Simulation summary

We ran VASP (PBEsol with hybrid band edges) on As-doped ZnTe (10^16.75 cm⁻³) grown at 750 °C with an anion share of 0.1 (remark: in holes, at the solubility limit) and found that its log10 of the doping limit in cm⁻³ is 19.10.
We ran our DFT code (r²SCAN) on Na-doped SnSe (10^19.08 cm⁻³) grown at 310 °C with an anion share of 1 (remark: in holes, at the solubility limit) and found that its log10 of the doping limit in cm⁻³ is 19.96.
We ran r²SCAN on LaOs2RhB2 (space group Cmmm) and found that its net magnetic moment μ is 0.00 μB/atom.
We ran HSE06+D3 on ZrNCl (space group R-3m) and found that its calculated E_g (direct) is 3.19 eV, its mass density is 4.68 g/cc and its decomposition energy ΔE_d (compound minus competing phases) is -171 meV per atom. Experiment gives it a smallest direct gap of 3.4 eV (at an unstated temperature, by optical absorption).
We ran r²SCAN on barium hydride fluoride (BaHF) (space group P42/mmc, no. 131) and found that its enthalpy of formation is -2.39 eV per atom.
We ran r²SCAN on the (0001) surface of Ba4Pd9Ag4 (space group R-3m, no. 166) and found that its surface energy σ is 0.34 J/m2.
When Li3Mg2BiTe2 (space group I-4m2) is calculated with r²SCAN, the mass density is 4.02 g/cc, the decomposition energy ΔE_d (compound minus competing phases) is 51 meV per atom and the cohesion energy is 2.74 eV per atom.
We ran r²SCAN on a neutral O vacancy in BaTa2O3(AsO4)2 (space group R32) (O-rich) and found that its defect formation enthalpy ΔH_f is 2.03 eV.